tetragonal ThRh$_{2}$Si$_{2}$ [I4/mmm], Ga$_\text{Si}$ center, site fraction 1/10 | r²SCAN+rVV10 | density of states within about 0.4 eV of the Fermi level 0.497 states/eV per atom
monoclinic In$_{4}$Ga$_{2}$P$_{3}$As$_{3}$ [Cm], neutral Ga$_\text{In}$ center (site 4 of 4), 36-atom supercell, elemental reference states | DFT (PBEsol) | formation energy -0.35 eV
B2 CoFe (1 1 0), 10.1 Å thick film | DFT (PBE) | net magnetic moment 2.25 μB per atom
tetragonal TiO$_{2}$ [P4$_{2}$/nmc] | MACE-MPA-0 (machine-learned potential) | volume 10.5 Å³ per atom [experimental value: TiO2 (P42/mnm): volume 10.41 Å³/atom (diffraction)]
Nowotny–Juza LiZnAs | RPBE | hole mass (harmonic mean over directions) 0.097 m_e
demicheleite-(I) (BiSI), (0 1 0) facet, 4.2 Å thick film | HSE06@PBE | calculated band gap 3.03 eV [experimental value: bulk BiSI (Pnma): band gap 1.63 eV (band-edge photoluminescence peak at room temperature)]
beta-Si$_{3}$N$_{4}$ | DFT-LDA | calculated band gap 4.05 eV [experimental value: Si3N4 (amorphous): band gap 5.0 eV (298 K)]
Ni3Bi4 [C2/m], (001) surface, 5.4 Å film | DFT (PBEsol) | density of states within about 0.2 eV of the Fermi level 0.540 states/eV per atom
zinc-blende AlN, neutral Va$_\text{Al}$ center, Al-rich limit, 32-atom supercell | LAK (remark: doubtful: it includes the strain energy of another functional's geometry) | formation energy 8.95 eV
SiC [I-4m2], P substituting for C, under +1% of biaxial strain in the (001) plane, 1 in 16 | mBJ | calculated widest gap near the Fermi level 1.721 eV | calculated gap between filled and empty levels 0.000 eV [experimental value: undoped SiC (phase not stated): band gap 3.23 eV (one of several polytypes)]
rhombohedral KSbO$_{3}$ (11$\bar{2}$0) [R$\bar{3}$], 8.2 Å thick film | PBE+D3(BJ) | calculated band gap 2.08 eV
triclinic In$_{2}$PO$_{5}$ [P$\bar{1}$] | DFT (PBE) | bulk modulus 81 GPa